Simulation summary

[HSE06] Ga₂O₂SnTi₅ (space group Amm2): DOS near E_F (about ±0.2 eV) = 0.328 states/eV per atom
[r²SCAN+SOC] Cu₂MoRh₂W (space group Imm2): formation energy per atom = 0.2 eV per atom
[r2SCAN] TiRhAgAl (space group I-4m2): formation energy per atom = -0.4 eV per atom
[r2SCAN] Zr2NbSi2 (space group P4/mbm), -2.4% uniaxial strain along [110]: lattice constant a = 6.816 Å, c = 3.778 Å, ρ = 6.275 g/cm^3, mean distance to the closest neighbouring atom = 2.574 Å, distance from zirconium to the closest atom in its first coordination shell = 2.678 Å, maximum first-shell Zr–neighbour separation r_max = 2.820 Å
[r²SCAN+SOC] CoPd₂Zn (space group P4mm): calculated E_g = 0.0 eV
[PET-OMat-S (machine-learned potential)] GaIn₃P₄ (space group Amm2), +2.25% biaxial strain in (001), no Poisson relaxation: strain energy = 10.37 meV/atom, average in-plane normal stress (+ tensile, − compressive) = 2.790 GPa
[HSE06] Ga2Al5P4As3 (space group R3m), +1% biaxial strain in the (10-10) plane: calculated direct gap E_g,dir = 2.454 eV, strain energy = 2.224 meV/atom, average in-plane normal stress (+ tensile, − compressive) = 1.694 GPa
[PET-OMat-S (machine-learned potential)] FeMnS₃ (space group P2₁/m): wavenumber of the lowest-lying optical phonon at the Brillouin zone centre (negative if imaginary) = 112.8 cm⁻¹
[SevenNet-0 (machine-learned potential)] Cr3Au (space group Cmmm) (remark: not the ground state; doubtful: the cell is unstable against strain in DFT): incompressibility = 275 GPa
[r2SCAN] Ba₂CuO₆Os (space group I4/m), under biaxial strain of -1.5% in the (001) plane: DOS near E_F (about ±0.2 eV) = 0.634 states/eV per atom, DOS spin polarization near E_F = 63.29 %, max. atomic spin moment m_s = 1.120 μB
[r2SCAN] BIn₂LaMn₂ (space group P4/mmm): DOS near E_F (about ±0.2 eV) = 0.612 states/eV per atom, DOS spin polarization near E_F = -8.17 %, max. atomic spin moment m_s = 3.360 μB
[PET-OMAD-S (machine-learned potential)] S₆SeTa₂TeTi₂ (space group Cm): average volume per atom = 20 Å3/atom
[HSE06] MoO₈Ti₂Zr (space group P422), at 1.5 GPa: net spin moment = 0.2 μB per atom
[HSEsol] In₂O₄Sr (space group Ama2), under biaxial strain of +0.75% in the (001) plane: calculated direct gap E_g,dir = 2.712 eV [observed: unstrained In2O4Sr (tunnel structure, Pnma): band gap = 3.6 eV]
[r2SCAN] Mo₃Nb₄Ni₂ (space group P3̄m1), under uniaxial strain of -1.5% in the [11̄00] direction: lattice constant a = 4.390 Å, c = 8.336 Å, ρ = 9.176 g/cm^3, mean distance to the closest neighbouring atom = 2.636 Å, distance from niobium to the closest atom in its first coordination shell = 2.622 Å, maximum first-shell Nb–neighbour separation r_max = 3.202 Å
[MACE-MPA-0 (machine-learned potential)] Pd2InTe (space group P-6m2): formation energy per atom = -0.4 eV per atom
[rev-vdW-DF2] hexagonal Ge2Bi2Te5 (space group P-3m1), -1.6% biaxial strain in the (0001) plane: calculated direct gap E_g,dir = 0.642 eV
[SCAN] GeMn₂W (space group P4/mmm), under biaxial strain of +0.75% in the (001) plane: reflectivity at 589 nm = 62.59 %, index of refraction n for 589 nm light = 5.061, Im(ñ) at 589 nm = 4.168, index of refraction n for 193 nm light = 1.659, Im(ñ) at 193 nm = 3.150
[r²SCAN-L] InLa₄Pd₅ (space group P4/mmm) (remark: doubtful: it includes the strain energy of another functional's geometry): formation energy per atom = -0.7 eV per atom
[BEEF-vdW] FeMn₂Ni₈Pt (space group Cm): net spin moment = 1.2 μB per atom
[PBEsol] CrZn (space group P4/nmm), 90° magnetic spiral: lattice constant a = 2.924 Å, c = 5.843 Å, ρ = 7.803 g/cm^3, mean distance to the closest neighbouring atom = 2.437 Å
[HSE06] beta-Li3TaO4 (space group C2/c), -2% uniaxial strain along [100]: average volume per atom = 9 Å3/atom [observed: unstrained Li3TaO4 (C2/c): volume = 9.39 Å³/atom (diffraction)]
[mBEEF] Cu₂MnPt₂ (space group R3̄m) (remark: not the ground state): DOS near E_F (about ±0.2 eV) = 0.592 states/eV per atom, DOS spin polarization near E_F = -24.72 %, max. atomic spin moment m_s = 3.809 μB
[HISS] CH₄N₂S (space group P2₁/c), at 8 GPa: calculated E_g = 5.2 eV
[PBEsol+DMFT] Fe₅Si (space group P6̄2m), under biaxial strain of +0.5% in the (0001) plane: highest long-lived on-site d-electron moment in the paramagnetic (PM) phase = 0.784 μB, largest equal-time local magnetic moment of any d shell = 1.925 μB, quasiparticle mass enhancement = 2.046
[r2SCAN] Ir₃Si (space group I4/mcm), under biaxial strain of -1% in the (110) plane: lattice constant a = 5.250 Å, c = 7.914 Å, ρ = 18.41 g/cm^3, mean distance to the closest neighbouring atom = 2.460 Å, distance from iridium to the closest atom in its first coordination shell = 2.404 Å, maximum first-shell Ir–neighbour separation r_max = 3.089 Å [observed: unstrained Ir3Si (SeTl type, I4/mcm): a = 5.222, c = 7.934 Å, density = 18.52 g/cm³]
[PET-OMAD-S+D3(BJ) (machine-learned potential)] ScGa2AlN4 (space group Pm), at 4 GPa: average volume per atom = 11 Å3/atom
[AM05] A-site-ordered perovskite Cu₃O₁₂Sn₄Sr (remark: doubtful: it includes the strain energy of another functional's geometry): formation energy per atom = -1.4 eV per atom
[HSE06] Sc2In2As3F3 (space group C2): calculated direct gap E_g,dir = 0.952 eV, 50th-percentile optical transition energy = 3.518 eV
[BEEF-vdW] BiO₂ (space group C2/c): average volume per atom = 15 Å3/atom [observed: volume = 13.98 Å³/atom (diffraction)]
[rVV10] C₁₀F₈ (space group P2₁/c), under uniaxial strain of +1.6% in the [010] direction: calculated direct gap E_g,dir = 2.938 eV
[r2SCAN] SrBiFeZrO6 (space group R3) (remark: not the ground state): C44 = 60.02 GPa, max. atomic spin moment m_s = 4.068 μB, ν_H = 0.289, longitudinal wave velocity of the polycrystalline aggregate = 5.581 km/s, speed of sound (shear waves, polycrystal) = 3.038 km/s, θ_D^el = 425.7 K